formula; symmetry; case; method; remark; result; experiment
LiZn2ScO4; Aem2; -; DFT (PBEsol); -; formation energy per atom -2.2 eV atom⁻¹; -
SrPbSn2O6; I-42m; -; LAK; -; "directionally averaged hole effective mass (harmonic mean) 1.605 mₑ; median photon energy of the optical transitions 7.895 eV"; -
BaSb3; P2_1/c; -; DFT (LDA); doubtful: the gap is so narrow that the bands may be inverted; directionally averaged hole effective mass (harmonic mean) 0.410 mₑ; -
Cu2HgSnSSe3; Cm; -1% axial strain in the [001] direction; DFT (PBEsol); -; "strain energy 0.478 meV per atom; uniaxial stress σ (positive in tension) -0.609 GPa"; -
Th2NAsO; P1; -; DFT (PBEsol); -; "speed of sound (longitudinal, polycrystalline) 4.906 km/s; transverse elastic wave velocity in the polycrystal 2.736 km/s; elastic-constant Debye temperature T_D 337.6 K"; -
GaSnBi; I4mm; -; PET-OMAD-S (machine-learned potential); -; lowest optical phonon frequency at Γ (imaginary shown as negative) 36.15 1/cm; -
C4H4N8; P2_1/c; 1.5 GPa; HSE06+D3; -; theoretical direct gap E_g,dir 3.518 eV; -
Sc3As4; I-43d; on the lattice of U3As4; DFT (r2SCAN); -; electronic DOS in a window of about ±0.4 eV centered on the Fermi energy 0.734 states/eV per atom; -
Co2PtPdNi4; Pmm2; -; DFT (LDA); doubtful: it includes the strain energy of another functional's geometry; formation energy per atom 0.1 eV atom⁻¹; -
TiV2NiSi2; R-3m; (0001) plane strained biaxially by -4.5%; vdW-DF-cx; -; theoretical band-gap energy 0.0 eV; -
PtNi3Cu2; P-3m1; -; EAM (force field); -; lowest optical phonon frequency at Γ (imaginary shown as negative) 78.42 1/cm; -
Tl2MnF4; I4/mmm; -; DFT (r2SCAN); doubtful: the cell is unstable against strain in DFT; "single-crystal elastic constant C11 85.61 GPa; single-crystal elastic constant C12 34.18 GPa; single-crystal elastic constant C13 36.13 GPa; single-crystal elastic constant C33 79.95 GPa; single-crystal elastic constant C44 -14.94 GPa"; -
RuPt6Ni; P4/mmm; -; PBEsol+SOC; -; "electronic DOS in a window of about ±0.2 eV centered on the Fermi energy 1.497 states/eV per atom; maximum spin magnetic moment on a single atom 0.310 Bohr magnetons; max. abs. orbital moment on a single atom 0.024 Bohr magnetons"; -
Nb4W5; I4/mmm; +3.6% axial strain in the [110] direction; hybrid DFT (HSE06); -; "electronic DOS in a window of about ±0.2 eV centered on the Fermi energy 0.498 states/eV per atom; strain energy 12.15 meV per atom; uniaxial stress σ (positive in tension) 7.114 GPa"; -
CsCl-type FeAl; -; -; MN15-L; -; "electronic DOS in a window of about ±0.2 eV centered on the Fermi energy 1.235 states/eV per atom; avg. Fermi velocity v_F 3.149 10⁵ m/s; spin polarization near the Fermi level -79.80 %; maximum spin magnetic moment on a single atom 2.424 Bohr magnetons"; ordered moment 0 μB (for Fe)
MgNbCu2; Fm-3m; -; DFT (PBEsol); -; formation energy per atom 0.1 eV atom⁻¹; -
Hg7O3Cl2; Pbcm; -1% biaxial strain in the (001) plane; DFT (LDA); doubtful: it relaxed to a cell whose proportions differ from the given one's by over 8%; "strain energy 0.967 meV per atom; average in-plane stress (σ_xx + σ_yy)/2 (tensile > 0) -0.725 GPa"; -
Ga2CuAgO4; P-6m2; -; EV93; -; theoretical band-gap energy 0.5 eV; -
vacancy-ordered double perovskite Rb2PtCl6; Fm-3m; -; CHGNet 0.3.0 (machine-learned potential); -; atomic volume 29 Å^3/atom; volume 26.82 Å³/atom (diffraction)
LiCd2GaS4; I-42m; -; MACE-MPA-0+D3(BJ) (machine-learned potential); without LO-TO splitting; maximum zone-center phonon frequency (no LO-TO splitting) 371 1/cm; -
In2AsSb2P5; I-4m2; -; DFT (r2SCAN); -; atomic volume 24 Å^3/atom; -
BaTiSe3; P63/mmc; -1% uniaxial strain along [0001]; vdW-DF-cx; doubtful; electronic DOS in a window of about ±0.2 eV centered on the Fermi energy 0.385 states/eV per atom; -
Sr2SiGeH12; R-3m; -; DFT (r2SCAN); -; electron effective mass m* 0.32 mₑ; -
GeC; P3m1; -; GW (G0W0@r2SCAN); -; theoretical direct gap E_g,dir 4.192 eV; -